First-principles data

| formula | space group | method | result | experimental value |
|---|---|---|---|---|
| Sr$_3$CuAu$_3$ intermetallic | C2/m | r2SCAN | ρλ along the worst axis 29.4 ×10⁻¹⁶ Ω m² | - |
| hafnium zirconium indium nitride (HfZr$_2$InN) | P4/mmm | r2SCAN | atomic volume 18.2 Å^3/atom | - |
| CaMg$_4$Ir intermetallic | Pmma | r2SCAN | reflection dip wavelength λ$_{dip}$ 480 nm; reflectivity at the dip 52 % | - |
| Ti$_3$Ni$_4$Ga$_2$ intermetallic | P$\bar{3}$m1 | r2SCAN | reflectance at a wavelength of 450 nm 53 %; reflectance at a wavelength of 550 nm 50 %; reflectance at a wavelength of 633 nm 46 %; reflectance at a wavelength of 650 nm 46 % | - |
| Ba$_2$Au$_6$ZnAl intermetallic | R$\bar{3}$m | r2SCAN | reflection dip wavelength λ$_{dip}$ 570 nm; reflectivity at the dip 53 % | - |
| Ti5Sn3B | P63/mcm | r2SCAN | imaginary part of the interband dielectric function at 3 eV 13; imaginary part of the interband dielectric function at 5 eV 12 | - |
| bismuth indium oxide (Bi$_2$In$_3$O$_8$) | C2/m | r2SCAN | indium 5p occupation number per atom 0.7; occupied In 5p band centre relative to E$_F$ -3.53 eV; oxygen 2p occupation number per atom 4.9; occupied O 2p band centre relative to E$_F$ -2.62 eV | - |
| potassium silver oxide (KAgO) | I4/mmm | r2SCAN shifted to the HSE06 gap | absorption threshold for vertical transitions at α = 1 μm⁻¹ 3.06 eV; calculated energy difference ΔE (absorption onset minus band gap) 0.12 eV; absorption threshold for vertical transitions at α = 10 μm⁻¹ 3.99 eV; direct-transition absorption coefficient α(589 nm) 0.00 per μm; theoretical maximum power conversion efficiency of a 0.5 μm thick solar cell from direct absorption 3.5 % | - |
| C22H24Cd2N6O14 | P-1 | r2SCAN+rVV10 | effective electron mass at 17° to the [101] direction 4.7 mₑ; effective electron mass at 29° to the [1$\bar{1}$$\bar{1}$] direction 12 mₑ; effective electron mass along a direction 15° from [010] 15 mₑ | - |
| NaAg2Br4 | Imma | r2SCAN+rVV10 | ε′(633 nm) 1.6; imaginary part of the dielectric function at 633 nm 0.61 | - |
| lanthanum manganese indium germanide (La$_3$MnIn$_3$Ge$_2$) | P$\bar{6}$2m | r2SCAN | bulk modulus B$_0$ 66 GPa | - |
| Nb$_2$RhPt$_6$ intermetallic | C2/m | r2SCAN | bulk modulus B$_0$ 261 GPa | - |
| Nb$_3$Br$_7$Cl | P3m1 | r2SCAN+rVV10 | niobium 4d occupation number per atom 4.0; centre of gravity of the occupied Nb 4d states with respect to the top of the valence band -3.06 eV; bromine 4p occupation number per atom 5.3; centre of gravity of the occupied Br 4p states with respect to the top of the valence band -4.07 eV; chlorine 3p occupation number per atom 5.1; centre of gravity of the occupied Cl 3p states with respect to the top of the valence band -6.24 eV | - |
| C4H8Cd3N6O10S2 | P21/c | r2SCAN with spin–orbit coupling | valence-band spin splitting Δ$_v$ 0.00 meV; linear spin-splitting coefficient for holes 0.00 eV Å; spin splitting of the conduction band 0.00 meV; conduction band spin splitting parameter α$_c$ 0.00 eV Å | - |
| calcium gallium rhodium oxide (Ca$_2$GaRhO$_6$) | P2$_1$/c | r2SCAN | mean atoms-in-molecules (AIM) charge on Ca 1.60 e; mean atoms-in-molecules (AIM) charge on Ga 2.02 e; mean atoms-in-molecules (AIM) charge on Rh 1.79 e; mean atoms-in-molecules (AIM) charge on O -1.17 e | - |
| strontium palladium fluoride (SrPdF$_6$) | R$\bar{3}$m | r2SCAN | energy above the convex hull 7 meV per atom; atomization energy per atom 3.97 eV/atom; theoretical density 4.89 g/cc | - |
| Ta$_4$W$_3$Mn intermetallic | P4/mmm | r2SCAN | reflectance at a wavelength of 450 nm 52 %; reflectance at a wavelength of 550 nm 51 %; reflectance at a wavelength of 633 nm 54 %; reflectance at a wavelength of 650 nm 55 % | - |
| InAlS2 | C2/c | HSE06 | calculated direct band gap 1.17 eV; calculated band gap with SOC 0.92 eV | - |
| Pt$_2$AgZn$_3$ intermetallic | P4/mmm | r2SCAN | ε′(633 nm) -10; imaginary part of the dielectric function at 633 nm 12 | - |
| NiPt$_{12}$In$_3$ intermetallic | P4/mmm | r2SCAN | DOS at E$_F$ 0.83 per eV per atom | - |
| Ta$_3$RhPt$_2$ intermetallic | P4/mmm | r2SCAN | unscreened Drude ħω_p 6.18 eV; minimum unscreened ħω_p over polarizations 5.16 eV; energy of the lowest plasmon mode 14.40 eV; quasi-static Q$_{LSPR}$ (−ε$_1$/ε$_2$) at 633 nm 0.07; solar absorptance of an opaque sample 37 %; luminous transmittance of a 10 nm thick film 15 % | - |
| TaAgAl$_2$ intermetallic | P4/mmm | r2SCAN | imaginary part of the interband dielectric function at 3 eV 17; imaginary part of the interband dielectric function at 5 eV 10 | - |
| LaCu$_2$Al intermetallic | P6$_3$/mmc | r2SCAN | reflectance at a wavelength of 450 nm 48 %; reflectance at a wavelength of 550 nm 58 %; reflectance at a wavelength of 633 nm 64 %; reflectance at a wavelength of 650 nm 66 % | - |
| calcium aluminum tin oxide (Ca$_2$Al$_2$Sn$_2$O$_9$) | Pbcn | r2SCAN | atomic volume 12.3 Å^3/atom | volume 12.25 Å³/atom (293 K, diffraction) |